DFT results

* rock-salt NaBr: PBE+D3 (remark: of the electrons alone, at long wavelengths) optical index n 1.71, birefringence 0.000 [observed: refractive index 1.6412 (at 589.3 nm)]